Calculated properties

Q: What does DFT-r2SCAN give for ordered ZrSi0.5Ge0.5O4 (space group I-4m2, no. 119)?
A: The compression modulus is 219 GPa.

Q: What does MACE-MPA-0 (machine-learned potential) give for Zr5Fe4Co (space group P4/mmm)?
A: The compression modulus is 129 GPa.

Task: estimate the HISS result for GaCoRhNb (space group I-4m2, no. 119).
Answer: compression modulus 236 GPa

Task: estimate the DFT-PBEsol result for Li6P2Te3Se5 (space group P1).
Answer: compression modulus 22 GPa

Q: What does PET-OMat-S (machine-learned potential) give for antifluorite Mg2Ge (space group Fm-3m, no. 225)?
A: The compression modulus is 51 GPa.
When Mg2Ge (Fm-3m) is measured, the bulk modulus is 54.6 GPa (single crystal, from measured single-crystal elastic constants).

Q: What does PET-MAD-S 1.6 (machine-learned potential) give for Ta5NbW6 (space group Immm)?
A: The compression modulus is 180 GPa.

Q: What does DFT-HSE06 give for PbSnBeMgP4 (space group I-4, no. 82)?
A: The compression modulus is 68 GPa.

Task: estimate the DFT-PBEsol result for CoMn2Fe6 (space group R-3, no. 148).
Answer: compression modulus 233 GPa

Q: What does DFT-PBEsol give for Ni6FeMn (space group P4/mmm, no. 123)?
A: The compression modulus is 212 GPa.

Q: What does PET-OMat-S (machine-learned potential) give for Al2GeS (space group I-42d, no. 122)?
A: The compression modulus is 61 GPa.

Task: estimate the DFT-PBEsol result for Ru12W (space group Im-3, no. 204).
Answer: compression modulus 316 GPa

Q: What does DFT-r2SCAN give for Al2Ir3Y (space group P6/mmm, no. 191)?
A: The compression modulus is 190 GPa.

Q: What does DFT-PBEsol give for Zn3Hg2CdTe6 (space group P31m, no. 157)?
A: The compression modulus is 45 GPa.

Task: estimate the DFT-r2SCAN result for Rh5IrWV (space group Amm2, no. 38).
Answer: compression modulus 307 GPa

Q: What does PET-OMat-S (machine-learned potential) give for NbVO4 (space group C2/m, no. 12)?
A: The compression modulus is 155 GPa.

Q: What does DFT-PBEsol give for RuNi3Cu2 (space group P3m1)?
A: The compression modulus is 220 GPa.

Task: estimate the PET-OMAD-S+D3(BJ) (machine-learned potential) result for BiSnCsI5Br (space group Cc, no. 9).
Answer: compression modulus 17 GPa

Q: What does PET-OMat-S (machine-learned potential) give for Ga3PtMg3Ge2 (space group P-62m, no. 189)?
A: The compression modulus is 65 GPa.

Task: estimate the SevenNet-l3i5 (machine-learned potential) result for Cd4As5P3 (space group P1).
Answer: compression modulus 46 GPa

Task: estimate the DFT-PBEsol result for BaSrCuGe (space group R3m).
Answer: compression modulus 18 GPa

Q: What does DFT-PBEsol give for Rh2Cr (space group I4/mmm, no. 139)?
A: The compression modulus is 288 GPa.

Q: What does DFT-PBEsol give for Al2Y4O (space group I4/mmm, no. 139)?
A: The compression modulus is 72 GPa.

Task: estimate the DFT-r2SCAN result for Fe13Co2Ir (space group P4/mmm).
Answer: compression modulus 195 GPa

Task: estimate the DFT-PBEsol result for Zr6SnBi2 (space group P-62m).
Answer: compression modulus 112 GPa